| formula | space group | system | method | remark | result | lab value |
|---|---|---|---|---|---|---|
| Sc3RuC4 | #71 | - | DFT (r2SCAN) | - | V/N 12 Å^3/atom | volume 11.51 Å³/atom (293 K, diffraction) |
| SrCaSn | #62 | - | HSE06 with spin-orbit coupling where it matters, averaged at 300 K, over all directions | - | ⟨m_h*⟩ (HSE06) 0.46 m_e | - |
| BaCu2S2 | Pnma | - | r2SCAN+rVV10 | - | V/N 19 Å^3/atom | volume 19.67 Å³/atom (diffraction) |
| Y2P4O13 | C2/c | - | r2SCAN+rVV10 | - | magnetic moment per atom 0.0 μ_B/atom | - |
| lithium scandate | #141 | - | G0W0@r2SCAN | - | smallest direct bandgap in single-shot GW (G₀W₀) with spin–orbit effects 6.78 eV; theoretical ΔE_g (direct minus fundamental, SOC-corrected G0W0) 0.00 eV | - |
| TaGe | #198 | compare: mixture | RPBE against the same mixture relaxed again | - | energy above the competing-phase mixture (RPBE) -1 meV/atom | - |
| Ca3PbS4 | #47 | - | the study of doping limits (r2SCAN+rVV10, against HSE06's band edges) | - | CBM energy minus n-type Fermi-level pinning energy 1.02 eV; VBM-referenced Fermi energy at the hole-doping limit -1.09 eV | - |
| GeAs2Te4 | #166 | As-on-Ge antisite defect (AsGe) | a hydrogen-like model (on r2SCAN+rVV10's band mass) | a hydrogen-like estimate | DD-RSH-CAM donor ionization energy 0.00 eV; distance of the deepest charge transition level from the closer band edge, calculated with DD-RSH-CAM 0.00 eV | - |
| ZrTi2O(021) surface | #65 | - | r2SCAN+rVV10 | - | workfunction 3.8 eV | - |
| Ag2BeSnSe4 | #82 | elements: metals | r2SCAN+rVV10 | - | lowest formation energy of an A_B + B_A antisite defect pair 0.85 eV | - |
| Ba5Bi2O2 | P4/mmm | - | r2SCAN+rVV10 | - | formation energy per atom -1.9 eV per atom | - |
| Pt3Cu | Cmmm | interstitial P | DFT (r2SCAN) | - | single-atom phosphorus binding energy in the host -0.99 eV; effective volume of one added phosphorus atom 20.2 Å3; change in total cell magnetisation on addition of one phosphorus atom 0.00 μB | - |
| ZnBe2Te3 | #9 | - | DFT (r2SCAN) | - | compression modulus 56 GPa | - |
| CdAl4P4Se | #160 | - | r2SCAN+rVV10 | - | magnetic moment per atom 0.0 μ_B/atom | - |
| CaGd2Ni2Sn7 | #65 | - | DFT (r2SCAN) | - | V/N 23 Å^3/atom | - |
| Cu2ZnSiSe4 | I-42m | - | DFT (r2SCAN) | - | ε_∞ (r2SCAN) 8.41 | - |